Crystal, Symmetry, Case, Theory, Result, lab value
monoclinic AlNbO4, C2/m, -, PBE, cell length a 12.25 Å; b-axis lattice constant 3.793 Å; lattice parameter c 6.537 Å, "a = 12.156, b = 3.735, c = 6.489 Å (X-ray powder diffraction, on the paper's own axes)"
In₃AsSb₂, P3m1, -, PBEsol, cell length a 4.512 Å; lattice parameter c 11.06 Å; ρ_calc 5.646 g/cm³; ⟨d_NN⟩ 2.728 Å; shortest interatomic contact 2.640 Å, -
wurtzite AlAs, P63mc, "Sn substituting for As, 1 in 18", PBE, cell length a 4.059 Å; lattice parameter c 6.716 Å; average distance from the dopant site to its 4 nearest neighbors 2.632 Å; change in average atomic volume 1.566 %, -
Ta2AgCu3, P3m1, -, r2SCAN, cell length a 2.782 Å; lattice parameter c 13.48 Å, -
Si₄Ge₃C, P4̄3m, "Bi incorporated on the Si sublattice, 1 in every 16 substituted", PBE, cell length a 5.354 Å; mean separation between the doped site and its nearest neighbour (NN) 2.586 Å; change in average atomic volume 3.230 %, -
Pb4S3Se, Cmmm, "Al substituting for Pb (next to 5 S and 1 Se), under +1.5% of biaxial strain in the (001) plane ({110} on the underlying cubic axes), 12.5% Al", PBE, cell length a 8.703 Å; b-axis lattice constant 12.31 Å; lattice parameter c 4.202 Å; average distance from the dopant site to its 6 nearest neighbors 2.807 Å; change in average atomic volume -0.907 %, -
MoWS4, -, sheet, PBEsol, cell length a 3.144 Å; b-axis lattice constant 5.446 Å; ⟨d_NN⟩ 2.393 Å; vertical distance between the top and bottom atoms 3.124 Å; average distance between Mo and its 6 nearest neighbours 2.395 Å, -
IrCoGeSi, P2₁, -, PBE, cell length a 4.707 Å; b-axis lattice constant 4.659 Å; lattice parameter c 4.766 Å; ρ_calc 11.18 g/cm³; ⟨d_NN⟩ 2.401 Å; lattice parameter β (conventional cell) 90.90 degrees, -
Cu2Sb-type MnAlGe, -, -, r2SCAN, cell length a 3.859 Å; lattice parameter c 5.978 Å, a = 3.914 Å
Zr₃TiN₄, R3̄m, "Hf incorporated on the Zr sublattice (site 2 of 2), 1 in every 12 substituted", PBE, cell length a 3.197 Å; lattice parameter c 31.17 Å; average distance from the dopant site to its 6 nearest neighbors 2.243 Å; change in average atomic volume -0.225 %, -
Si, C2/m, -, r2SCAN, cell length a 13.83 Å; b-axis lattice constant 3.846 Å; lattice parameter c 6.332 Å; ρ_calc 2.231 g/cm³; ⟨d_NN⟩ 2.338 Å; lattice parameter β (conventional cell) 96.79 degrees, Si (Fd-3m): density = 2.3283 g/cm³ (293 K)
Na₂PdC₂, P3̄m1, "B incorporated on the C sublattice, 1 in every 12 substituted", r2SCAN, cell length a 4.460 Å; lattice parameter c 5.271 Å; mean separation between the doped site and its nearest neighbour (NN) 1.395 Å; change in average atomic volume 1.593 %, -
AcN, P6₃mc, -, r2SCAN, cell length a 4.287 Å; lattice parameter c 6.270 Å, -
Ga₃Al₂As₄Sb, R3m, "Se incorporated on the As sublattice (site 4 of 4), 8.33% Se substitution", PBEsol, cell length a 4.092 Å; lattice parameter c 49.83 Å; average distance from the dopant site to its 4 nearest neighbors 2.565 Å; change in average atomic volume 0.604 %, -
Rb₂ZnNiCl₆, P3̄, "Cs incorporated on the Rb sublattice, 1 in every 6 substituted", r2SCAN, cell length a 7.049 Å; lattice parameter c 5.958 Å; average distance from the dopant site to its 12 nearest neighbors 3.625 Å; change in average atomic volume 1.247 %, -
SnMgO₂, P4/nmm, -, PBE, cell length a 3.129 Å; lattice parameter c 11.66 Å; ρ_calc 5.090 g/cm³; ⟨d_NN⟩ 2.157 Å; shortest interatomic contact 2.075 Å, -
Sn₄S₅TeSe₂, Cm, "Bi incorporated on the S sublattice (site 4 of 4), 1 in every 10 substituted", r2SCAN, cell length a 13.55 Å; b-axis lattice constant 7.732 Å; lattice parameter c 7.799 Å; average distance from the dopant site to its 3 nearest neighbors 2.884 Å; change in average atomic volume 5.812 %, -
Co2HfSi2, I4/mmm, "As substituting for Si, 1 in 10", PBEsol, cell length a 3.694 Å; lattice parameter c 9.565 Å; average distance from the dopant site to its 5 nearest neighbors 2.283 Å; change in average atomic volume 0.678 %, -
Ti2AlC MAX phase, P63/mmc, "Ta substituting for Ti, 1 in 16", PBEsol, cell length a 3.044 Å; lattice parameter c 13.62 Å; average distance from the dopant site to its 3 nearest neighbors 2.124 Å; change in average atomic volume 0.244 %, -
TiCrN2, P4/mmm, -, PBEsol, cell length a 2.940 Å; lattice parameter c 4.132 Å; ρ_calc 5.944 g/cm³; ⟨d_NN⟩ 2.066 Å; shortest interatomic contact 2.066 Å, -
Pb₂HfTiO₆, Pmm2, -, PBE, cell length a 4.054 Å; b-axis lattice constant 8.012 Å; lattice parameter c 4.287 Å, -
Ge₇Si₅, R3, "Al incorporated on the Si sublattice (site 1 of 5), 1 in every 10 substituted", r2SCAN, cell length a 6.793 Å; lattice parameter c 19.58 Å; average distance from the dopant site to its 4 nearest neighbors 2.448 Å; change in average atomic volume 0.971 %, -
orthorhombic BaCl₂, -, -, PBE, cell length a 7.965 Å; b-axis lattice constant 4.810 Å; lattice parameter c 9.535 Å, "a = 7.878, b = 4.736, c = 9.436 Å (polycrystal, 295 K, X-ray diffraction, on the paper's own axes)"
KAu4Sn2, I4/mcm, -, PBE, cell length a 9.071 Å; lattice parameter c 8.375 Å; ρ_calc 10.26 g/cm³; ⟨d_NN⟩ 2.890 Å; average distance between Sn and its 8 nearest neighbours 2.949 Å, -